Calculated properties

Task: estimate the DFT (r2SCAN) result for HgS (P63mc) (remark: without LO-TO splitting).
Answer: highest-frequency Γ mode without LO–TO splitting 283 cm^-1
When HgS (cinnabar, P3121) is measured, the highest zone-centre phonon is 347.6 cm⁻¹ (powder, Raman spectroscopy).

Q: What does MACE-MPA-0 (machine-learned potential) give for Cu2ZnSnS4 (I-4) (+0.8% biaxial strain in the (001) plane)?
A: The energy difference ΔE with respect to the unstrained lattice is 0.504 meV/atom and the direction-averaged in-plane stress σip (positive for tension) is 0.490 GPa.

Q: What does DFT (r2SCAN) give for tetragonal ordered Sn0.25Ge0.75 (P-4m2) (-1% uniaxial strain along [110])?
A: The DOS within ~0.2 eV of EF is 0.025 states/eV per atom.

Task: estimate the DFT (PBEsol) result for AlTaO4 (Pbcn) (+1.6% biaxial strain in the (010) plane).
Answer: energy difference ΔE with respect to the unstrained lattice 7.007 meV/atom and direction-averaged in-plane stress σip (positive for tension) 6.883 GPa